{"compound": "Hg2SnBr6", "space_group": "C2/m", "method": "HSE06", "theoretical minimum direct band gap [eV]": 2.24, "theoretical band gap with SOC [eV]": 2.07}
{"compound": "CsAlTe2", "space_group": "I-42d", "method": "HSE06", "theoretical minimum direct band gap [eV]": 3.03, "theoretical density [g/cm³]": 4.27, "energy relative to competing phases [meV per atom]": 66}
{"compound": "Na4Mg5Se5Cl4", "space_group": "I4/mmm", "method": "HSE06", "theoretical minimum direct band gap [eV]": 3.02}
{"compound": "NaCu2TaSe4", "space_group": "P-42m", "method": "HSE06", "theoretical minimum direct band gap [eV]": 2.67}
{"compound": "zinc-blende aluminum phosphide", "observed": "smallest direct gap 3.62 eV (zincblende, 298 K)", "method": "HSE06", "theoretical minimum direct band gap [eV]": 4.16}
{"compound": "Li2CuFeF6", "space_group": "P1", "method": "r2SCAN+U", "theoretical minimum direct band gap [eV]": 0.46}
{"compound": "platinum(II) sulfate", "space_group": "P42/m", "method": "HSE06", "theoretical minimum direct band gap [eV]": 4.39}
{"compound": "vanadium pentoxide", "space_group": "P4/n", "observed": "V2O5 (Pmmn): smallest direct gap 2.3 eV (powder, diffuse reflectance)", "method": "HSE06", "theoretical minimum direct band gap [eV]": 2.56}
{"compound": "magnesium dichromate", "space_group": "R-3", "method": "HSE06", "theoretical minimum direct band gap [eV]": 4.00}
{"compound": "KCuTe", "space_group": "P63/mmc", "method": "HSE06", "theoretical minimum direct band gap [eV]": 1.74}
{"compound": "PbBiHg2F7", "space_group": "Cmcm", "method": "HSE06", "theoretical minimum direct band gap [eV]": 3.58, "theoretical density [g/cm³]": 7.03}
{"compound": "RbZrSF3", "space_group": "Pmma", "method": "r2SCAN+rVV10", "theoretical minimum direct band gap [eV]": 2.08}